DFT-PBEsol gives Sr2Ca4SeTe5 (C2/m) (-2% uniaxial strain along [010]) a V/N of 31.5 Å^3/atom. rVV10 gives orthorhombic AlNi5 (Cmmm) a V/N of 11.3 Å^3/atom. HSE06+D3 gives tetragonal thiourea (CH4N2S) (P-421m) a V/N of 12.5 Å^3/atom. DFT (r2SCAN) predicts that rhombohedral Ta2Cr3Cu (R-3m) has a V/N of 13.5 Å^3/atom. Experiment gives C18H16S2 (P21/c) a volume of 10.58 Å³/atom (300 K, diffraction). rVV10 predicts that monoclinic C18H16S2 (P21/c) has a V/N of 9.7 Å^3/atom. PET-OMat-S (machine-learned potential) predicts that CrWRh10 (Cm) has a V/N of 14.0 Å^3/atom. PET-MAD-S 1.6 (machine-learned potential) gives V4MoGe3 (I4/mcm) a V/N of 14.0 Å^3/atom. hybrid DFT (HSE06) gives tetragonal KCu4S3 (P4/mmm) (ε_biax = -2% in the (001) plane) a V/N of 17.4 Å^3/atom. DFT (r2SCAN) predicts that Ca5Pb4Al (P4/mmm) (at 2 GPa) has a V/N of 27.6 Å^3/atom. In experiments on GeS (Pnma), the volume is 20.54 Å³/atom (diffraction). r2SCAN+rVV10 predicts that GeS (P21/m) has a V/N of 21.4 Å^3/atom. In experiments on C32H22CuN8O4S4 (P1), the volume is 11.68 Å³/atom (293 K, diffraction). PET-OMat-S+D3(BJ) (machine-learned potential) gives C32H22CuN8O4S4 (P1) a V/N of 11.1 Å^3/atom. DFT (r2SCAN) predicts that WTiSi2C4 (P3m1) (P3m1 order with 30% unlike pairs) has a V/N of 11.7 Å^3/atom. r2SCAN+D3(BJ) predicts that Bi6Se4S2Te3 (P-1) has a V/N of 30.3 Å^3/atom. hybrid DFT (HSE06) gives La2Pd4Al3Si (P-4m2) a V/N of 19.3 Å^3/atom. DFT-PBEsol predicts that rhombohedral Rb2KCu3Sb2 (R-3m) has a V/N of 29.4 Å^3/atom. DFT-PBEsol predicts that tetragonal TiPtNiHg (I-4m2) has a V/N of 14.9 Å^3/atom.